DFT results

* Sr2TiSnO6 [I4/m], (100) surface, 5.6 Å film: PBE0 E_vac − E_VBM 6.85 eV
* MgHg₂Zn₃O₆ (100) [C2], slab thickness = 10.1 Å: GGA-PBE E_vac − E_VBM 5.88 eV
* monoclinic hafnium oxide (010) [P2₁/c], slab thickness = 7.8 Å: RPBE E_vac − E_VBM 3.55 eV
* PbCdTe2 [R3m], sheet, 1 layer: DFT-LDA (remark: doubtful) E_vac − E_VBM 5.39 eV
* Cd2HgSeTe2 [P3m1], (11-20) surface, 6.8 Å film: GGA-PBEsol E_vac − E_VBM 5.23 eV
* Mg₄ZnS₅ (100) [C2/m], slab thickness = 10.6 Å: GGA-PBE E_vac − E_VBM 4.90 eV
* InI [Cmcm], (010) surface, 12.4 Å film: DFT-LDA E_vac − E_VBM 4.71 eV
* In2GaP3 [Imm2], (100) surface, 6.0 Å film: HSE06@PBE E_vac − E_VBM 5.64 eV
* Cs₃BrI₂ (100) [Cmmm], slab thickness = 12.6 Å: PBE+D3(BJ) E_vac − E_VBM 4.56 eV
* zinc-blende AlAs [F-43m], (110) surface, 6.0 Å film: PBE+D3 E_vac − E_VBM 5.34 eV; vs experiment: AlAs (F-43m): ionisation energy = 6 eV
* wurtzite magnesium selenide (112̄0) [P6₃mc], slab thickness = 10.6 Å: HSE06@PBE E_vac − E_VBM 6.82 eV
* GaAl₂Sb₃ (010) [Imm2], slab thickness = 19.6 Å: GGA-PBEsol E_vac − E_VBM 4.71 eV
* rutile titanium dioxide (001) [P4₂/mnm], slab thickness = 8.8 Å: HSE E_vac − E_VBM 7.30 eV; vs experiment: ionisation energy = 7.36 eV (single crystal, (001) face, photoelectron spectroscopy)
* Ga₅AsSb₄ (100) [Imm2], slab thickness = 4.3 Å: GGA-PBE E_vac − E_VBM 4.90 eV
* cadmium selenide (CdSe), slab model of the (110) surface, ~9 Å thick: HSE06@PBE E_vac − E_VBM 6.25 eV
* CdGeI₄ [Pm], freestanding sheet, 3-layer stack: PBE+D3(BJ) E_vac − E_VBM 5.82 eV